Q: What does r2SCAN+rVV10 give for SrLa2Te3 [C2/m]?
A: The enthalpy of formation is -1.9 eV/atom.

Q: What does DFT-PBEsol give for NaSn3Te4 [Cmmm]?
A: The lowest principal resistivity ρ_min at 300 K (phonon scattering only) is 67.07 μΩ·cm, the resistivity anisotropy ρ_max/ρ_min is 1.94, the resistivity due to phonon scattering at 77 K, calculated with Ziman's formula is 20.85 μΩ·cm, the phonon-limited (1/ρ)(dρ/dT) at T = 300 K is 0.340 % per K, the Drude scattering time τ at 300 K is 6.4 fs and the Drude plasma frequency ω_p from PBEsol is 2.87 eV.

When ZnAs (Pbca) is measured, the band gap is 0.9 eV (diffuse reflectance).
Q: What does r2SCAN's bands with HSE06's correction to the gap (with spin-orbit coupling) give for CdSb-type ZnAs (temperature: 600, carriers: electrons, doping: 19)?
A: The calculated SOC-corrected band gap is 0.91 eV.

Task: estimate the DFT-HSE06 result for SrBi2O4 [C2/m].
Answer: calculated minimum direct energy gap 3.84 eV

Experiment gives Ca6Al7O16 (I-43d) a volume of 14.79 Å³/atom (diffraction).
Task: estimate the DFT-r2SCAN result for Ca6Al7O16 [I-43d].
Answer: mean atomic volume 15 Å³ per atom

Q: What does r2SCANh give for BiBO3 [P21/c]?
A: The static k value is 16.

Task: estimate the DFT-HSE06 result for Sr2CrO3Cl [P4/nmm] (remark: with a line 91% as strong at 513 cm⁻¹).
Answer: HSE06 frequency of the strongest IR mode 378 cm⁻¹

Q: What does DFT-r2SCAN give for a Mn2Fe3Al4(110) slab [I4/mmm]?
A: The γ_surf is 1.8 J/m2.

Q: What does DFT-r2SCAN give for LN-type ZnTiO3?
A: The highest principal lattice thermal conductivity (LTC) at 300 K from an r2SCAN phonon BTE calculation is 5.67 W/(m K).

Q: What does DFT-r2SCAN give for Pr2Ga2Ge [Cmcm] (remark: 4f moments left out; the magnetic order is undecided)?
A: The maximum on-site magnetic moment is 0.16 Bohr magnetons, the saturation magnetisation μ_0M_s is 0.00 T, the Fermi-level spin polarization magnitude is 0.00 % and the energy of the lowest non-ferromagnetic order relative to the ferromagnetic state is -1 meV per magnetic atom.

Q: What does r2SCAN+rVV10 give for a BiTeSe3(113) slab [P2_1/m]?
A: The vacuum work function is 4.4 eV.

Q: What does DFT-r2SCAN give for skutterudite Co2Ge3S3 [R-3]?
A: The enthalpy of formation is -0.4 eV/atom.

Task: estimate the DFT-r2SCAN result for a Sc2CoGa8(112) slab [P4/mmm] (no spin).
Answer: vacuum work function 4.2 eV

Q: What does DFT-r2SCAN give for SrBi6V4O20 [P-1]?
A: The bulk modulus is 50 GPa.

As measured, SiAs2 (Pbam) has a density of 4.3 g/cm³.
Task: estimate the r2SCAN+rVV10 result for orthorhombic SiAs2 [Pbam].
Answer: calculated density 4.25 g/cm3, E_hull (compound itself excluded from the hull) -28 meV per atom and E_coh 3.75 eV/atom

Task: estimate the DFT-PBEsol result for BeSnP2 [I-42d] (carriers: holes, per-atom: 0.05).
Answer: superconducting transition temperature at a doping of 0.05 holes per atom 0.0 K, T_c (anisotropic, 0.05 holes/atom) 0.0 K, electron-phonon coupling constant λ at a doping of 0.05 holes per atom 0.27 and ω_log at 0.05 holes/atom 29.6 meV

Task: estimate the HSE06 with independent particles result for KNd2CuS4 [Cmcm].
Answer: electronic dielectric constant ε_∞ (HSE06, IPA) 5.40 and optical absorption coefficient at 248 nm (HSE06 bands) 57.12 per μm

Task: estimate the DFT-r2SCAN result for YScB4 [P6/mmm].
Answer: magnetization M 0.0 μB/atom

Task: estimate the r2SCAN, with independent particles result for Pr4SiTe3 [I4/mmm].
Answer: Im(ñ) of the film at 365 nm 1.23 and Re(ñ) of the film at 365 nm 2.66

Q: What does DFT-r2SCAN give for Cd2In2O5 [R3m]?
A: The mean atomic volume is 15 Å³ per atom.

Q: What does DFT-r2SCAN give for MgGaO(BO3) [Pnma]?
A: The bulk modulus is 164 GPa.

Task: estimate the r2SCAN+rVV10 result for Be2Ge2As3P [C2].
Answer: enthalpy of formation -0.3 eV/atom

Q: What does DFT-r2SCAN give for Y2ZrO5 [Pnma]?
A: The enthalpy of formation is -3.8 eV/atom.

Task: estimate the strained cells' stresses (r2SCAN+rVV10) result for Mg2ZnTe3 [Cc].
Answer: P-wave modulus (AMSET input) 64 GPa